First-principles data

[PET-OMat-S+D3(BJ) (machine-learned potential)] aurous iodide (AuI) [P42/ncm, tetragonal], +3% biaxial strain in the (001) plane: average volume per atom = 32.1 Å3/atom [lab value: unstrained AuI (P42/ncm): volume 32.48 Å³/atom (diffraction)]